## Li2VSe2 (P-4m2), nonmagnetic calculation
GGA-PBEsol results
density of electronic states g(E) within roughly 0.4 eV on either side of the Fermi level: 1.112 states/eV per atom
energy relative to the ferromagnetically initialized configuration: 645.3 meV per V atom

## InSi2PO8 (I-4m2)
vdW-DF-C09 results
formation energy per atom: -1.78 eV atom⁻¹

## Ta4Ge3C (P-43m)
LDA results
frequency of the lowest Γ-point optical mode (negative values denote imaginary frequencies): -67.57 cm-1

## BAlSbAs (Pmc21), Pm order with 67% unlike pairs
PET-MAD-S 1.6 (machine-learned potential) results
relative energy vs. the Pm ordering with 50% heteroatomic pairs: -24.35 meV/atom

## InGa2P3 (Imm2), -1% (001) biaxial strain
GGA-PBEsol results
longest Ga bond length in the first coordination shell: 2.365 angstrom
out-of-plane strain ε_⊥ for the (001) orientation: 0.954 %

## Ga2BAs3 (P3m1)
PET-OMAD-S (machine-learned potential) results
average volume per atom: 19.6 Å³ per atom

## PbSiGe2 (P3m1), -1.5% (0001) biaxial strain
GGA-PBE results
remark: doubtful
average electron speed at the Fermi level: 4.983 10⁵ m/s

## ordered W0.5Mo1.5N (Pmm2)
r²SCAN results
a-axis lattice constant: 4.276 angstrom
lattice constant b: 4.277 angstrom
cell length c: 7.882 angstrom
ρ: 11.51 g/cm3
average nearest-neighbor distance ⟨d_NN⟩: 2.096 angstrom

## LiBr2F (P4/mmm)
PET-MAD-S 1.6 (machine-learned potential) results
frequency of the lowest Γ-point optical mode (negative values denote imaginary frequencies): -273.4 cm-1

## VN (P-6m2), on the lattice of TaN
vdW-DF-cx results
average electron speed at the Fermi level: 2.106 10⁵ m/s

## V2SSe3 (P-3m1)
PBE+D3(BJ) results
formation energy per atom: -0.77 eV atom⁻¹

## Pb2SnTiO6 (Fm-3m)
SevenNet-0 (machine-learned potential) results
frequency of the lowest Γ-point optical mode (negative values denote imaginary frequencies): -136.8 cm-1

## BiTeCl (P63mc), +1.5% uniaxial strain along [0001], other dimensions held
GW (G0W0 from PBE) results
calculated energy band gap: 1.91 eV
measured: BiTeCl (P63mc): band gap 0.77 eV (an absorption edge that doping may raise slightly, at 5 K, by infrared transmission, on thin flakes)

## FeNiCdZn (Pmm2), +1.2% biaxial strain in the (001) plane
revPBE results
density of electronic states g(E) within roughly 0.2 eV on either side of the Fermi level: 0.638 states/eV per atom
average electron speed at the Fermi level: 3.344 10⁵ m/s
spin polarization near E_F: -51.01 %
largest local magnetic moment (spin contribution): 2.762 Bohr magnetons

## Rb2PbO2 (P212121)
LDA results
remark: doubtful: it includes the strain energy of another functional's geometry
formation energy per atom: -1.46 eV atom⁻¹

## TaW2N3 (I4/mmm)
PET-OMat-S (machine-learned potential) results
bulk modulus B: 285 GPa